aragonite (CaCO₃), temperature: 300 by Boltzmann equation in r2SCAN => r2SCAN direction-averaged lattice thermal conductivity κL at room temperature 2.48 W/(m K), r2SCAN BTE phonon thermal conductivity κph in the direction of poorest heat conduction at room temperature 2.40 W/(m K), max/min LTC anisotropy at room temperature (DFT-r2SCAN + BTE) 1.06, average frequency-normalised phonon linewidth at room temperature (Boltzmann transport, r2SCAN) 5.00 %, off-diagonal share of the lattice thermal conductivity at room temperature from r2SCAN Boltzmann transport 20.00 %; vs experiment: thermal conductivity 2.23 W/(m K) (aragonite, polycrystal, 298 K)
GaGe2Si4As in R3m, temperature: 300 by Boltzmann equation in r2SCAN => r2SCAN direction-averaged lattice thermal conductivity κL at room temperature 51.4 W/(m K), r2SCAN BTE phonon thermal conductivity κph in the direction of poorest heat conduction at room temperature 42.80 W/(m K), max/min LTC anisotropy at room temperature (DFT-r2SCAN + BTE) 1.30, average frequency-normalised phonon linewidth at room temperature (Boltzmann transport, r2SCAN) 0.34 %, off-diagonal share of the lattice thermal conductivity at room temperature from r2SCAN Boltzmann transport 0.56 %
Be₂PdS₃ in P4̄m2, temperature: 300 by Boltzmann equation in r2SCAN => r2SCAN direction-averaged lattice thermal conductivity κL at room temperature 45.2 W/(m K), r2SCAN BTE phonon thermal conductivity κph in the direction of poorest heat conduction at room temperature 14.48 W/(m K), max/min LTC anisotropy at room temperature (DFT-r2SCAN + BTE) 4.18, average frequency-normalised phonon linewidth at room temperature (Boltzmann transport, r2SCAN) 0.32 %, off-diagonal share of the lattice thermal conductivity at room temperature from r2SCAN Boltzmann transport 0.23 %
MgAgAs-type TiPtGe, temperature: 300 by Boltzmann equation in r2SCAN => r2SCAN direction-averaged lattice thermal conductivity κL at room temperature 27.2 W/(m K), r2SCAN BTE phonon thermal conductivity κph in the direction of poorest heat conduction at room temperature 27.16 W/(m K), max/min LTC anisotropy at room temperature (DFT-r2SCAN + BTE) 1.00, average frequency-normalised phonon linewidth at room temperature (Boltzmann transport, r2SCAN) 0.39 %, off-diagonal share of the lattice thermal conductivity at room temperature from r2SCAN Boltzmann transport 0.77 %
Zn₃AlPS₃ in Amm2, temperature: 300 by Boltzmann equation in r2SCAN => r2SCAN direction-averaged lattice thermal conductivity κL at room temperature 16.8 W/(m K), r2SCAN BTE phonon thermal conductivity κph in the direction of poorest heat conduction at room temperature 15.72 W/(m K), max/min LTC anisotropy at room temperature (DFT-r2SCAN + BTE) 1.17, average frequency-normalised phonon linewidth at room temperature (Boltzmann transport, r2SCAN) 1.16 %, off-diagonal share of the lattice thermal conductivity at room temperature from r2SCAN Boltzmann transport 0.69 %
Cs₄KSiBiAs₂ in P2₁/m, temperature: 300 by Boltzmann equation in r2SCAN => r2SCAN direction-averaged lattice thermal conductivity κL at room temperature 0.24 W/(m K), r2SCAN BTE phonon thermal conductivity κph in the direction of poorest heat conduction at room temperature 0.17 W/(m K), max/min LTC anisotropy at room temperature (DFT-r2SCAN + BTE) 1.87, average frequency-normalised phonon linewidth at room temperature (Boltzmann transport, r2SCAN) 5.35 %, off-diagonal share of the lattice thermal conductivity at room temperature from r2SCAN Boltzmann transport 33.35 %
GaAl₃As₄ in P4̄3m, temperature: 300 by Boltzmann equation in r2SCAN => r2SCAN direction-averaged lattice thermal conductivity κL at room temperature 48.5 W/(m K), r2SCAN BTE phonon thermal conductivity κph in the direction of poorest heat conduction at room temperature 48.48 W/(m K), max/min LTC anisotropy at room temperature (DFT-r2SCAN + BTE) 1.00, average frequency-normalised phonon linewidth at room temperature (Boltzmann transport, r2SCAN) 0.31 %, off-diagonal share of the lattice thermal conductivity at room temperature from r2SCAN Boltzmann transport 0.53 %
AlIrTeO₆ in P4₂nm, temperature: 300 by Boltzmann equation in r2SCAN => r2SCAN direction-averaged lattice thermal conductivity κL at room temperature 29.9 W/(m K), r2SCAN BTE phonon thermal conductivity κph in the direction of poorest heat conduction at room temperature 27.97 W/(m K), max/min LTC anisotropy at room temperature (DFT-r2SCAN + BTE) 1.21, average frequency-normalised phonon linewidth at room temperature (Boltzmann transport, r2SCAN) 0.70 %, off-diagonal share of the lattice thermal conductivity at room temperature from r2SCAN Boltzmann transport 0.86 %
PdPt₂S₃ in Pmmm, temperature: 300 by Boltzmann equation in r2SCAN => r2SCAN direction-averaged lattice thermal conductivity κL at room temperature 44.8 W/(m K), r2SCAN BTE phonon thermal conductivity κph in the direction of poorest heat conduction at room temperature 29.48 W/(m K), max/min LTC anisotropy at room temperature (DFT-r2SCAN + BTE) 2.03, average frequency-normalised phonon linewidth at room temperature (Boltzmann transport, r2SCAN) 0.30 %, off-diagonal share of the lattice thermal conductivity at room temperature from r2SCAN Boltzmann transport 1.00 %
InGa3N4 in P-43m, temperature: 300 by Boltzmann equation in r2SCAN => r2SCAN direction-averaged lattice thermal conductivity κL at room temperature 93.7 W/(m K), r2SCAN BTE phonon thermal conductivity κph in the direction of poorest heat conduction at room temperature 93.72 W/(m K), max/min LTC anisotropy at room temperature (DFT-r2SCAN + BTE) 1.00, average frequency-normalised phonon linewidth at room temperature (Boltzmann transport, r2SCAN) 0.20 %, off-diagonal share of the lattice thermal conductivity at room temperature from r2SCAN Boltzmann transport 0.00 %; vs experiment: In0.25Ga0.75N (alloy, P63mc): thermal conductivity 2.8 W/(m K) (film, 608 nm, 295 K, time-domain thermoreflectance)
RbWSbO₆ in Ima2, temperature: 300 by Boltzmann equation in r2SCAN => r2SCAN direction-averaged lattice thermal conductivity κL at room temperature 1.98 W/(m K), r2SCAN BTE phonon thermal conductivity κph in the direction of poorest heat conduction at room temperature 1.71 W/(m K), max/min LTC anisotropy at room temperature (DFT-r2SCAN + BTE) 1.40, average frequency-normalised phonon linewidth at room temperature (Boltzmann transport, r2SCAN) 2.90 %, off-diagonal share of the lattice thermal conductivity at room temperature from r2SCAN Boltzmann transport 20.00 %
ScAlO₃ in P6₃cm, temperature: 300 by Boltzmann equation in r2SCAN => r2SCAN direction-averaged lattice thermal conductivity κL at room temperature 17.4 W/(m K), r2SCAN BTE phonon thermal conductivity κph in the direction of poorest heat conduction at room temperature 17.17 W/(m K), max/min LTC anisotropy at room temperature (DFT-r2SCAN + BTE) 1.05, average frequency-normalised phonon linewidth at room temperature (Boltzmann transport, r2SCAN) 1.20 %, off-diagonal share of the lattice thermal conductivity at room temperature from r2SCAN Boltzmann transport 6.00 %
MgNb₆O₁₆ in P1, temperature: 300 by Boltzmann equation in r2SCAN => r2SCAN direction-averaged lattice thermal conductivity κL at room temperature 4.29 W/(m K), r2SCAN BTE phonon thermal conductivity κph in the direction of poorest heat conduction at room temperature 3.01 W/(m K), max/min LTC anisotropy at room temperature (DFT-r2SCAN + BTE) 1.80, r2SCAN average phonon linewidth-to-frequency ratio at room temperature 2.4 %, off-diagonal share of the lattice thermal conductivity at room temperature from r2SCAN Boltzmann transport 19.81 %
Al₂H₃F₃ in R32, temperature: 300 by Boltzmann equation in r2SCAN => r2SCAN direction-averaged lattice thermal conductivity κL at room temperature 18.8 W/(m K), r2SCAN BTE phonon thermal conductivity κph in the direction of poorest heat conduction at room temperature 16.32 W/(m K), max/min LTC anisotropy at room temperature (DFT-r2SCAN + BTE) 1.45, average frequency-normalised phonon linewidth at room temperature (Boltzmann transport, r2SCAN) 0.97 %, off-diagonal share of the lattice thermal conductivity at room temperature from r2SCAN Boltzmann transport 0.87 %
Rb₁₆HgZn₄P₈ in R3̄m, temperature: 300 by Boltzmann equation in r2SCAN => r2SCAN direction-averaged lattice thermal conductivity κL at room temperature 0.36 W/(m K), r2SCAN BTE phonon thermal conductivity κph in the direction of poorest heat conduction at room temperature 0.35 W/(m K), max/min LTC anisotropy at room temperature (DFT-r2SCAN + BTE) 1.05, average frequency-normalised phonon linewidth at room temperature (Boltzmann transport, r2SCAN) 6.74 %, off-diagonal share of the lattice thermal conductivity at room temperature from r2SCAN Boltzmann transport 49.73 %
Rb₂TlGaTe₄ in I4̄2m, temperature: 300 by Boltzmann equation in r2SCAN => r2SCAN direction-averaged lattice thermal conductivity κL at room temperature 0.79 W/(m K), r2SCAN BTE phonon thermal conductivity κph in the direction of poorest heat conduction at room temperature 0.52 W/(m K), max/min LTC anisotropy at room temperature (DFT-r2SCAN + BTE) 2.50, average frequency-normalised phonon linewidth at room temperature (Boltzmann transport, r2SCAN) 3.04 %, off-diagonal share of the lattice thermal conductivity at room temperature from r2SCAN Boltzmann transport 8.73 %
BeSiAs2 in P-4m2, temperature: 300 by Boltzmann equation in r2SCAN => r2SCAN direction-averaged lattice thermal conductivity κL at room temperature 157.3 W/(m K), r2SCAN BTE phonon thermal conductivity κph in the direction of poorest heat conduction at room temperature 125.36 W/(m K), max/min LTC anisotropy at room temperature (DFT-r2SCAN + BTE) 1.38, average frequency-normalised phonon linewidth at room temperature (Boltzmann transport, r2SCAN) 0.25 %, off-diagonal share of the lattice thermal conductivity at room temperature from r2SCAN Boltzmann transport 0.04 %
delafossite CuCrO₂, temperature: 300 by Boltzmann equation in r2SCAN (remark: without scattering by spins) => r2SCAN direction-averaged lattice thermal conductivity κL at room temperature 66.8 W/(m K), r2SCAN BTE phonon thermal conductivity κph in the direction of poorest heat conduction at room temperature 60.08 W/(m K), max/min LTC anisotropy at room temperature (DFT-r2SCAN + BTE) 1.34; vs experiment: thermal conductivity 5.5 W/(m K) (polycrystal, 300 K)
IrPtP₄ in P2₁/c, temperature: 300 by Boltzmann equation in r2SCAN => r2SCAN direction-averaged lattice thermal conductivity κL at room temperature 43.6 W/(m K), r2SCAN BTE phonon thermal conductivity κph in the direction of poorest heat conduction at room temperature 36.88 W/(m K), max/min LTC anisotropy at room temperature (DFT-r2SCAN + BTE) 1.35, average frequency-normalised phonon linewidth at room temperature (Boltzmann transport, r2SCAN) 0.25 %, off-diagonal share of the lattice thermal conductivity at room temperature from r2SCAN Boltzmann transport 0.25 %
K₂Pd₃Te₄ in Fddd, temperature: 300 by Boltzmann equation in r2SCAN => r2SCAN direction-averaged lattice thermal conductivity κL at room temperature 0.42 W/(m K), r2SCAN BTE phonon thermal conductivity κph in the direction of poorest heat conduction at room temperature 0.22 W/(m K), max/min LTC anisotropy at room temperature (DFT-r2SCAN + BTE) 2.38, average frequency-normalised phonon linewidth at room temperature (Boltzmann transport, r2SCAN) 6.00 %, off-diagonal share of the lattice thermal conductivity at room temperature from r2SCAN Boltzmann transport 22.00 %
HfTaCoNiSi₂ in R3m, temperature: 300 by Boltzmann equation in r2SCAN => r2SCAN direction-averaged lattice thermal conductivity κL at room temperature 23.4 W/(m K), r2SCAN BTE phonon thermal conductivity κph in the direction of poorest heat conduction at room temperature 22.79 W/(m K), max/min LTC anisotropy at room temperature (DFT-r2SCAN + BTE) 1.04, average frequency-normalised phonon linewidth at room temperature (Boltzmann transport, r2SCAN) 0.44 %, off-diagonal share of the lattice thermal conductivity at room temperature from r2SCAN Boltzmann transport 0.27 %
AcAlO3 in Pm-3m, temperature: 300 by Boltzmann equation in r2SCAN => r2SCAN direction-averaged lattice thermal conductivity κL at room temperature 15.8 W/(m K), r2SCAN BTE phonon thermal conductivity κph in the direction of poorest heat conduction at room temperature 15.80 W/(m K), max/min LTC anisotropy at room temperature (DFT-r2SCAN + BTE) 1.00, r2SCAN average phonon linewidth-to-frequency ratio at room temperature 1.5 %, off-diagonal share of the lattice thermal conductivity at room temperature from r2SCAN Boltzmann transport 2.56 %
delafossite CuAlO2 in R-3m, temperature: 300 by Boltzmann equation in r2SCAN => r2SCAN direction-averaged lattice thermal conductivity κL at room temperature 62.9 W/(m K), r2SCAN BTE phonon thermal conductivity κph in the direction of poorest heat conduction at room temperature 56.45 W/(m K), max/min LTC anisotropy at room temperature (DFT-r2SCAN + BTE) 1.34, average frequency-normalised phonon linewidth at room temperature (Boltzmann transport, r2SCAN) 1.73 %, off-diagonal share of the lattice thermal conductivity at room temperature from r2SCAN Boltzmann transport 0.24 %; vs experiment: thermal conductivity 3.5 W/(m K) (delafossite, 298 K)
Cs3AgAl4O8 in P-1, temperature: 300 by Boltzmann equation in r2SCAN => r2SCAN direction-averaged lattice thermal conductivity κL at room temperature 1.24 W/(m K), r2SCAN BTE phonon thermal conductivity κph in the direction of poorest heat conduction at room temperature 0.32 W/(m K), max/min LTC anisotropy at room temperature (DFT-r2SCAN + BTE) 5.88, average frequency-normalised phonon linewidth at room temperature (Boltzmann transport, r2SCAN) 3.11 %, off-diagonal share of the lattice thermal conductivity at room temperature from r2SCAN Boltzmann transport 30.94 %
LiBO₂ in Pna2₁, temperature: 300 by Boltzmann equation in r2SCAN => r2SCAN direction-averaged lattice thermal conductivity κL at room temperature 36.5 W/(m K), r2SCAN BTE phonon thermal conductivity κph in the direction of poorest heat conduction at room temperature 32.63 W/(m K), max/min LTC anisotropy at room temperature (DFT-r2SCAN + BTE) 1.19, average frequency-normalised phonon linewidth at room temperature (Boltzmann transport, r2SCAN) 0.60 %, off-diagonal share of the lattice thermal conductivity at room temperature from r2SCAN Boltzmann transport 1.00 %
La₂HgO₄ in P3̄m1, temperature: 300 by Boltzmann equation in r2SCAN => r2SCAN direction-averaged lattice thermal conductivity κL at room temperature 6.2 W/(m K), r2SCAN BTE phonon thermal conductivity κph in the direction of poorest heat conduction at room temperature 5.44 W/(m K), max/min LTC anisotropy at room temperature (DFT-r2SCAN + BTE) 1.20, average frequency-normalised phonon linewidth at room temperature (Boltzmann transport, r2SCAN) 2.60 %, off-diagonal share of the lattice thermal conductivity at room temperature from r2SCAN Boltzmann transport 2.20 %
CaMg₂N₂ in P3̄m1, temperature: 300 by Boltzmann equation in r2SCAN => r2SCAN direction-averaged lattice thermal conductivity κL at room temperature 15.6 W/(m K), r2SCAN BTE phonon thermal conductivity κph in the direction of poorest heat conduction at room temperature 13.29 W/(m K), max/min LTC anisotropy at room temperature (DFT-r2SCAN + BTE) 1.26, average frequency-normalised phonon linewidth at room temperature (Boltzmann transport, r2SCAN) 1.56 %, off-diagonal share of the lattice thermal conductivity at room temperature from r2SCAN Boltzmann transport 1.99 %
Lu₄HfGe₂O₁₂ in C2/m, temperature: 300 by Boltzmann equation in r2SCAN => r2SCAN direction-averaged lattice thermal conductivity κL at room temperature 12.8 W/(m K), r2SCAN BTE phonon thermal conductivity κph in the direction of poorest heat conduction at room temperature 11.74 W/(m K), max/min LTC anisotropy at room temperature (DFT-r2SCAN + BTE) 1.20, average frequency-normalised phonon linewidth at room temperature (Boltzmann transport, r2SCAN) 1.32 %, off-diagonal share of the lattice thermal conductivity at room temperature from r2SCAN Boltzmann transport 3.40 %
baddeleyite-type NbON in P21/c, temperature: 300 by Boltzmann equation in r2SCAN => r2SCAN direction-averaged lattice thermal conductivity κL at room temperature 19.3 W/(m K), r2SCAN BTE phonon thermal conductivity κph in the direction of poorest heat conduction at room temperature 18.16 W/(m K), max/min LTC anisotropy at room temperature (DFT-r2SCAN + BTE) 1.10, average frequency-normalised phonon linewidth at room temperature (Boltzmann transport, r2SCAN) 1.03 %, off-diagonal share of the lattice thermal conductivity at room temperature from r2SCAN Boltzmann transport 2.02 %
Zn2SiS2 in R3m, temperature: 300 by Boltzmann equation in r2SCAN => r2SCAN direction-averaged lattice thermal conductivity κL at room temperature 21.4 W/(m K), r2SCAN BTE phonon thermal conductivity κph in the direction of poorest heat conduction at room temperature 18.35 W/(m K), max/min LTC anisotropy at room temperature (DFT-r2SCAN + BTE) 1.25, average frequency-normalised phonon linewidth at room temperature (Boltzmann transport, r2SCAN) 1.50 %, off-diagonal share of the lattice thermal conductivity at room temperature from r2SCAN Boltzmann transport 1.07 %
ZnBe₂O₃ in Cmc2₁, temperature: 300 by Boltzmann equation in r2SCAN => r2SCAN direction-averaged lattice thermal conductivity κL at room temperature 32.1 W/(m K), r2SCAN BTE phonon thermal conductivity κph in the direction of poorest heat conduction at room temperature 29.23 W/(m K), max/min LTC anisotropy at room temperature (DFT-r2SCAN + BTE) 1.17, average frequency-normalised phonon linewidth at room temperature (Boltzmann transport, r2SCAN) 0.78 %, off-diagonal share of the lattice thermal conductivity at room temperature from r2SCAN Boltzmann transport 1.20 %
RbMoSbO₆ in Ima2, temperature: 300 by Boltzmann equation in r2SCAN => r2SCAN direction-averaged lattice thermal conductivity κL at room temperature 1.95 W/(m K), r2SCAN BTE phonon thermal conductivity κph in the direction of poorest heat conduction at room temperature 1.70 W/(m K), max/min LTC anisotropy at room temperature (DFT-r2SCAN + BTE) 1.36, r2SCAN average phonon linewidth-to-frequency ratio at room temperature 2.8 %, off-diagonal share of the lattice thermal conductivity at room temperature from r2SCAN Boltzmann transport 22.00 %